DFT results

trigonal MgCd4ZnSe6 (magnesium cadmium zinc selenide) in P3m1, trigonal; hybrid DFT (HSE06); calculated band-gap energy: 1.81 eV
tetragonal intermetallic RuGa2 in P4/mmm, tetragonal; hybrid DFT (HSE06); calculated band-gap energy: 0.00 eV [measured: RuGa2 (Fddd): band gap 0.36 eV (polycrystal, 95% dense, Arrhenius fit of resistivity above 500 K)]